r²SCAN gives tetragonal ZnLaSbS (P4/nmm) (ε_biax = -4.5% in the (100) plane) an atomic volume of 25 Å3/atom.

PET-OMat-S (machine-learned potential) gives tetragonal hafnium sulfide (HfS2) (P42/nmc) an atomic volume of 21 Å3/atom.

r²SCAN gives tetragonal GeO2 (ε_biax = +1% in the (100) plane) an atomic volume of 9 Å3/atom. In experiments on unstrained GeO2 (P42/mnm), the volume is 9.21 Å³/atom (diffraction).

PBE+D3(BJ) gives rhombohedral Sb2STe2 (R3m) (external pressure of 1.5 GPa) an atomic volume of 28 Å3/atom.

LDA predicts that tetragonal Cd2SiO4 (I4/mmm) has an atomic volume of 10 Å3/atom.

PET-OMat-S (machine-learned potential) gives PdSb4 (Ccce) an atomic volume of 25 Å3/atom.

PBEsol predicts that rhombohedral platinum nickel silicide (PtNi3Si4) (R3) (ε_biax = -1.5% in the (0001) plane) has an atomic volume of 12 Å3/atom.

PBE gives rhombohedral scandium silver selenide (ScAgSe2) (R3m) an atomic volume of 24 Å3/atom.

PBE gives orthorhombic Nb7HfC2N6 (Pmm2) (ε_biax = -3.6% in the (100) plane) an atomic volume of 10 Å3/atom.

PBEsol gives trigonal Ca3O2Se (P-3m1) an atomic volume of 17 Å3/atom.

GFN1-xTB (tight binding) gives orthorhombic gallium aluminum arsenide (GaAl2As3) (Imm2) (ε_biax = +3% in the (001) plane) an atomic volume of 23 Å3/atom.

PBE+U gives monoclinic lithium iron fluoride (LiFe3F7) (C2/c) an atomic volume of 13 Å3/atom.

SevenNet-0 (machine-learned potential) predicts that GaAlN2 (R3m) (R3m order with 38% unlike pairs) has an atomic volume of 11 Å3/atom.

PBE predicts that Ti8Si5Ge3 (Pm) (+2% uniaxial strain along [010]) has an atomic volume of 16 Å3/atom.

PBE+D3(BJ) gives SnSSe (P-3m1) (+1.5% biaxial strain in the (0001) plane) an atomic volume of 24 Å3/atom.

PBE+U gives monoclinic lithium iron niobium oxide (Li3Fe4NbO8) (C2/m) an atomic volume of 10 Å3/atom.